DFT results

Within r²SCAN, the (1 3 0) surface of Ti4InC2 in No. 63 is found to have a WF of 4.0 eV. KInTe2 in No. 140 was studied in G0W0@r2SCAN, with spin-orbit coupling where it matters, averaged at 300 K, over all directions, where its average hole effective mass (G0W0) equals 1.041 m₀. Within PBEsol, with HSE06's band energies, SiSe2 in No. 137 is found to have a p-type weighted mobility μp(md*/m0)^(3/2) of 200 cm²/(V s) and a hole mobility perpendicular to the c axis in a tetragonal, trigonal or hexagonal crystal of 28 cm²/(V s). Li5AsSe4Br2 in No. 38 was studied in an independent-particle absorption spectrum (r2SCAN, shifted to HSE06's gap), where its calculated offset of the absorption edge above Eg equals 0.33 eV, its optical birefringence at 589 nm equals 0.121 and its refractive index at 589 nm equals 2.37. TlSbO3 in R-3 was studied in HSE, where its calculated lowest direct bandgap equals 3.40 eV and its calculated electronic band gap Eg with SOC included equals 3.13 eV. Within r2SCAN+DMFT at 600 K with no U on the anions, MgTi3N4 in No. 65 is found to have a DMFT optical conductivity integrated up to 0.5 eV, normalized to the band-structure value of 90 %, a visible light transmittance of a 10 nm metal film (DMFT) of 75 %, an α_sol (flat surface, DMFT) of 49.7 %, an absorption coefficient at a wavelength of 5000 nm from dynamical mean-field theory of 50.4 per μm, a R(5000 nm) from DMFT of 96 % and a band gap in the paramagnetic state (DMFT optics) of 0.0 eV. In3Te2 in No. 166 was studied in r2SCAN, with independent particles, where its film extinction coefficient at 193 nm equals 1.96 and its thin-film refractive index (n) at λ = 193 nm equals 1.08. FeB-type HfSi in Pnma was studied in r²SCAN, where its width of the photon-energy range with indefinite permittivity equals 0.00 eV, its CIELAB chroma C*ab equals 6, its CIE L* equals 76, its CIE a* equals 2, its color coordinate b* equals 6 and its minimum plasma energy over polarizations equals 2.93 eV. The (1 0 2) surface of ordered Sc0.25Al0.75N in No. 121 was studied in r²SCAN, where its ionisation energy equals 5.1 eV. Within MPB, on r2SCAN with the gap of HSE06, InTe in No. 160 is found to have a min. pitch of two adjacent waveguides operating at 1550 nm of 1125 nm. The (10-11) surface of BaCa2P2 in P-3m1 was studied in r²SCAN, where its ionisation energy equals 3.3 eV. Co2Al3 in No. 139 was studied in r²SCAN, where its root-mean-square band velocity at EF equals 5.06 10⁵ m/s, its plasma energy along the a direction equals 4.43 eV, its intraband plasma frequency for b-axis polarisation equals 4.43 eV and its c-axis plasma frequency equals 1.48 eV. Within HSE, ordered In0.25Al0.75P in No. 215 is found to have a calculated lowest direct bandgap of 2.40 eV, a density ρ of 3.06 g cm⁻³ and a formation energy with respect to competing phases of 13 meV/atom. Within GGA-PBEsol, Ti2V in No. 139 is found to have an average volume per atom of 15 Å^3/atom. Within r²SCAN, LaPt in Cmcm is found to have a density ρ of 10.96 g cm⁻³, a formation energy with respect to competing phases of -78 meV/atom, a cohesion energy of 6.08 eV per atom and an electronic DOS g(EF) of 0.74 per eV per atom. La4PtIn12 in No. 229 was studied in r²SCAN, where its electrical resistivity at 300 K equals 31 μΩ cm. Within perturbation theory (r2SCAN), rhombohedral ZnIn2S4 in No. 160 is found to have an ion-clamped dielectric constant passed to AMSET of 6.8. YTi2O5 in Pmn21 was studied in r2SCAN+U, where its K0 equals 103 GPa. Within Boltzmann equation in the hybrid HSE06, with Ba's mass set to 10, BaTi4O9 in No. 59 (temperature: 300, mass of: Ba, mass: 10.0) is found to have an average κL at 300 K (HSE06 BTE, one element's mass modified) of 3.11 W/m-K, a maximum directional κ_lat at T = 300 K from the phonon BTE with HSE06 force constants and an artificial mass for one element of 4.27 W/m-K, a HSE06 Boltzmann-transport lattice thermal conductivity κl along the poorest-conducting direction at 300 K after mass substitution on one element of 2.50 W/m-K, a HSE06 BTE anisotropy factor of κ_lat (max/min over directions) at T = 300 K with the mass of one atomic species changed of 1.71, an average κL without isotope scattering at 300 K (HSE06 BTE, one element's mass modified) of 3.12 W/m-K and a mean relative phonon linewidth at 300 K (BTE, HSE06, one element's mass changed) of 4.30 %. TiSnO4 in No. 65 was studied in HSE, where its net magnetization equals 0.0 μ_B/atom. Within HSE06+D3, La3Sc5O12 in No. 230 is found to have an electronic contribution to the dielectric constant of 3.86, a lowest optical phonon frequency at Γ of 82 cm⁻¹ and a maximum phonon frequency ω_max at Γ (with NAC) of 743 cm⁻¹. The (001) surface of BiNbO4 in P-1 was studied in r²SCAN, where its ionisation energy equals 7.1 eV. Al8BC5 in Cm was studied in isotropic Eliashberg theory in r2SCAN, where its Tc (isotropic Migdal–Eliashberg) equals 0.0 K. Within r2SCAN+rVV10, Reuss's bound at 300 K, BaZnSbF in No. 129 is found to have a bulk modulus in the Reuss approximation at 300 K using r²SCAN with van der Waals corrections of 45.2 GPa. CuHg2GaS4 in No. 121 was studied in r2SCAN+rVV10, where its calculated lowest direct bandgap equals 0.26 eV. Within Boltzmann equation in r2SCAN, ordered In1.5Al0.5O3 in No. 146 (temperature: 300) is found to have a BTE-calculated mean phonon thermal conductivity κph at 300 K using the r²SCAN functional of 10.37 W/m-K, a worst-direction phonon thermal conductivity kph at 300 K (Boltzmann transport, r2SCAN) of 10.26 W/m-K, a max-to-min anisotropy ratio of the phonon thermal conductivity at 300 K from r²SCAN BTE calculations of 1.02 and a mean fractional phonon linewidth ⟨Γ/ω⟩ at T = 300 K from r²SCAN of 1.7 %. Within Meep, on r2SCAN+U with the gap of HSE06, orthorhombic DyMnO3 is found to have a WGP extinction ratio at 193 nm of 19.3 dB and a pass-axis transmittance of the wire grid at 193 nm of 34 %. Within Boltzmann equation in r2SCAN, Zn2TeO5 in No. 15 is found to have a fraction of the phonon thermal conductivity carried by interband tunneling at 300 K (r2SCAN BTE) of 14.65 %, a max-to-min anisotropy ratio of the phonon thermal conductivity at 300 K from r²SCAN BTE calculations of 1.62, a worst-direction phonon thermal conductivity kph at 300 K (Boltzmann transport, r2SCAN) of 2.55 W/m-K, a mean relative phonon linewidth at 300 K (BTE, r2SCAN) of 3.04 % and a Tr(κL)/3 (r2SCAN, T = 300 K) of 3.3 W/m-K. Cu3AsSe4 in No. 31 was studied in r²SCAN, where its net magnetization equals 0.0 μ_B/atom. Ge2TeSe2 in No. 9 was studied in HSE, where its calculated electronic band gap equals 1.7 eV. AgCuCdSiSe4 in No. 82 (temperature: 600, bands: hse06, carriers: electrons, doping: 19) was studied in AMSET without the carriers' screening of phonons (r2SCAN's bands fitted to HSE06's, with spin-orbit coupling), where its μn at 600 K from AMSET equals 178 cm²/(V s), its second-best-axis μn at 600 K computed with AMSET equals 172 cm²/(V s), its fraction of electron scattering due to polar phonons in the pure crystal at 600 K equals 94 %, its 1/τ_POP (electrons, pure crystal, 600 K) equals 58.3 per ps, its AMSET-calculated mobility at 600 K for an electron concentration of 10¹⁹ cm⁻³ equals 131 cm²/(V s) and its electrical conductivity σ calculated with AMSET for 10¹⁹ cm⁻³ electron doping at 600 K equals 209 S/cm. Within HSE, enargite Cu3AsS4 is found to have a calculated lowest direct bandgap of 1.29 eV, a calculated electronic band gap Eg with SOC included of 1.29 eV, a density ρ of 4.43 g cm⁻³ and a formation energy with respect to competing phases of -34 meV/atom. In the lab, it shows a smallest direct gap of 1.44 eV (optical and photocurrent spectra), a band gap of 1.24 eV and a density of 4.4 g/cm³ (enargite, mineral, specific gravity).